Ge(V) in gallium vanadium carbide GaVC2 (No. 160) (1 in 7) was studied in vdW-DF-cx, where its calculated widest DOS gap near the Fermi level EF equals 0.639 eV and its calculated highest occupied to lowest unoccupied eigenvalue gap equals 0.000 eV. Within GGA-PBE, delta-hafnium mononitride (001) (11.3 Å film) is found to have a workfunction of 2.3 eV. Experimentally, HfN (Fm-3m) has a work function of 3.7 eV. SSeSn (No. 74) was studied in PET-MAD-S 1.6 (machine-learned potential), where its volume per atom equals 25 Å³ per atom. beryllia (No. 136) was studied in r²SCAN, where its volume per atom equals 7 Å³ per atom. Experiment gives it a volume of 6.97 Å³/atom (diffraction). Within MACE-MPA-0 (machine-learned potential), La substituting for Ba in BaAu5 (P6/mmm) (1 in 6) is found to have an energy of substitution of 0.0 eV. Within HSEsol, ordered In0.75Ga0.25Te (100) (No. 121) (12.4 Å film) is found to have a calculated lowest direct bandgap of 0.649 eV. Within GGA-PBEsol, the Fe-Sn compound Fe3Sn (No. 225) (remark: without LO-TO splitting) is found to have a highest-frequency Γ mode without LO–TO splitting of 256 cm⁻¹. A neutral Ge vacancy (next to 1 Ge and 3 Si) in Ge3Si (P-6m2) (32-atom cell, Si-rich) was studied in MACE-MPA-0 (machine-learned potential), where its defect formation enthalpy ΔHf equals 2.7 eV. the lead tin sulfide PbSnS2 (No. 25) was studied in r²SCAN, where its volume per atom equals 26 Å³ per atom. MnP-type chromium monophosphide was studied in GGA-PBE, where its DOS within ~0.2 eV of EF equals 0.824 states/eV per atom. Cu(Zn) (site 1 of 3) in ordered Cd0.25Zn0.75O (No. 6) (1 in 12) was studied in WC, where its total spin moment per cell equals 1.034 μB and its largest atomic spin magnetic moment equals 0.565 μB. Within GGA-PBEsol, ordered Cd0.5Hg0.5Te (No. 156) is found to have a formation energy from the elements of -0.3 eV atom⁻¹.